Computed values

revPBE run on Ta6CAsN4 [Pm] finished: calculated band gap = 0.00 eV
DFT (LDA) run on Sc2InAl2N5 [R-3m], +1% uniaxial strain along [0001] finished: calculated band gap = 1.33 eV
DFT-PBE run on NbWS4, isolated sheet, constrained to the NbWSe4 lattice finished: calculated band gap = 0.00 eV
DFT-PBEsol run on NaLiW2O4 [C2/m], under uniaxial strain of +4.5% in the [010] direction, other dimensions fixed finished: calculated band gap = 0.00 eV
DFT (LDA) run on selenium [Pm-3m], +2.4% biaxial strain parallel to (001) finished: calculated band gap = 0.00 eV; vs measured: unstrained Se (P3121): band gap 1.85 eV
DFT (LDA) run on Ga2PSb [R3m], -3% biaxial strain parallel to (0001) finished: calculated band gap = 0.00 eV
DFT-PBE run on RuCoGa2 [P4/mmm], under 6 GPa finished: calculated band gap = 0.00 eV
DFT (LDA) run on hafnium titanate [P-4m2] finished: calculated band gap = 2.29 eV; vs measured: HfTiO4 (orthorhombic, Pbcn): optical gap 3.42 eV (film, annealed, indirect allowed transition, XPS Hf:Ti 0.38:0.62, optical absorption)